V4CrN5 (space group I4/m) by SevenNet-l3i5 (machine-learned potential) => shear modulus (Hill average) 63.54 GPa, Young's modulus (Hill average) 177.3 GPa, elastic constant C11 466.4 GPa, elastic constant C12 183.3 GPa, elastic constant C13 176.9 GPa, elastic constant C33 527.8 GPa
CrVSe2Te2 (space group P-6m2), biaxially strained by +1.5% in the (0001) plane by DFT (PBE) => density of states within about 0.2 eV of the Fermi level 0.588 states/eV per atom, spin polarisation near the Fermi level 45.75 %, largest spin moment on one atom 2.535 μB
NaLiSe2 (space group P-6m2) by PET-OMat-S (machine-learned potential) => volume 23 Å³ per atom
SrRuO3 (space group I4/mcm), -1% biaxial strain in the (001) plane by DFT (PBEsol) => density of states within about 0.2 eV of the Fermi level 0.538 states/eV per atom, spin polarisation near the Fermi level -15.88 %, largest spin moment on one atom 0.837 μB, energy relative to the unstrained cell 2.285 meV/atom, mean in-plane stress, positive in tension -3.108 GPa [measured: unstrained SrRuO3 (perovskite, Pnma): ordered moment = 1.4 μB (for Ru, neutron diffraction)]
MnSe (space group P63/mmc), under uniaxial strain of +1% in the [0001] direction, other dimensions fixed by DFT (PBEsol) => lowest optical phonon at the zone centre (negative if imaginary) 96.21 cm⁻¹
W3MoSe4Te4 (space group Pmm2), +2% uniaxial strain along [001], other dimensions held by PBE0@PBE (remark: doubtful: the step to a band edge, which was taken from another method's bands, may not hold here) => theoretical band gap 1.8 eV
Ti3Ta3C4Si2 (space group P3m1), +1.6% (0001) biaxial strain, out-of-plane dimension fixed by DFT (PBE) => density of states within about 0.4 eV of the Fermi level 0.389 states/eV per atom, energy relative to the unstrained cell 9.232 meV/atom, mean in-plane stress, positive in tension 7.098 GPa
La2NP (space group R-3m) by PET-MAD-S 1.6 (machine-learned potential) (remark: without LO-TO splitting) => highest zone-center phonon frequency 347 cm⁻¹
Hf2TiVO8 (space group Pm) by DFT (PBE) => lattice constant a 6.222 Å, lattice constant b 3.881 Å, lattice constant c 9.238 Å, density 4.349 g/cm³, mean distance to the nearest neighbour 1.876 Å, β of the conventional cell 91.93 °
BaZrPb2Se7 (space group Imma) by B3LYP => theoretical smallest direct gap 0.837 eV
Nb4As2O (space group P-6m2), on the lattice of Nb4P2O by DFT (PBEsol) => density of states within about 0.2 eV of the Fermi level 0.410 states/eV per atom
Ga3AsP2O12 (space group C2) by HSE06@PBE => theoretical band gap 5.8 eV
InBP2 (space group P-4m2) by PET-OMat-S (machine-learned potential) => bulk modulus 93 GPa
tetragonal perovskite BaTiO3 by DFT (PBE) => formation energy -3.1 eV per atom [measured: formation enthalpy = -1659.8 kJ/mol (298 K)]
LiLa2Ni2 (space group P4/mbm) by DFT (PBE) => formation energy -0.2 eV per atom
Li2SbNbO6 (space group Amm2) by AM05 => theoretical band gap 1.4 eV
C40 CrSi2, -2.4% [0001] uniaxial strain by r2SCAN meta-GGA (remark: without LO-TO splitting) => highest zone-center phonon frequency 512 cm⁻¹ [measured: CrSi2 (P6222): highest zone-centre phonon = 456 cm⁻¹ (the highest Raman-active mode, at 295 K, by Raman spectroscopy, on a single crystal)]
zinc-blende BP (space group F-43m), -1% [111] uniaxial strain by DFT (PBEsol) => static dielectric constant 9 [measured: unstrained BP (cubic, F-43m): static permittivity = 11 (298 K)]
Ge2As2Te5 (space group P-3m1), +1% [11-20] uniaxial strain by rev-vdW-DF2 => mean transverse strain -0.309 %
CsLiSnN2 (space group P-4m2), -0.5% biaxial strain in the (001) plane by DFT (PBEsol) => strain normal to the (001) plane 0.316 %
L10 TiGa (space group P4/mmm) by DFT (PBEsol) => lowest optical phonon at the zone centre (negative if imaginary) 203.0 cm⁻¹
zinc-blende GaSb, biaxially strained by -1% in the (001) plane by RPBE+D3 => volume 29 Å³ per atom
BaSrTi2O6 (space group Fm-3m) by optB88-vdW => volume 13 Å³ per atom
SnSi3CGe3 (space group Cm) by PET-OMAD-S (machine-learned potential) => bulk modulus 82 GPa
calcite-type MnCO3, biaxially strained by -1.5% in the (10-10) plane by DFT (PBE) => volume 10 Å³ per atom [measured: unstrained MnCO3 (R-3c): volume = 10.28 Å³/atom (diffraction)]
Rb3BrI2 (space group P-3m1) by DFT (PBE) => elastic Debye temperature 114.0 K
ordered Mg0.75Zn0.25O (space group R-3m), +0.5% [11-20] uniaxial strain by MACE-MPA-0 (machine-learned potential) => energy relative to the unstrained cell 0.188 meV/atom, uniaxial stress, positive in tension 1.226 GPa
InLi3O2 (space group Cmce) by DFT-LDA => formation energy -1.5 eV per atom
PbCaHf2O6 (space group P4/mmm) by DFT (PBE) => density 8.205 g/cm³, mean distance to the nearest neighbour 2.237 Å, lattice constant a 5.853 Å, lattice constant c 4.137 Å, mean distance from the Pb site to its 12 nearest neighbours 2.947 Å
Pb2CuMgO4 (space group P4/mmm) by DFT (PBE) => volume 17 Å³ per atom
Pd8Ta3Si (space group P-6m2) by DFT (PBEsol) => volume 15 Å³ per atom
HfZrN2 (space group P-6m2), +3% biaxial strain in the (0001) plane, other dimensions held by DFT (PBE) => density of states within about 0.4 eV of the Fermi level 0.254 states/eV per atom, energy relative to the unstrained cell 39.86 meV/atom, mean in-plane stress, positive in tension 16.92 GPa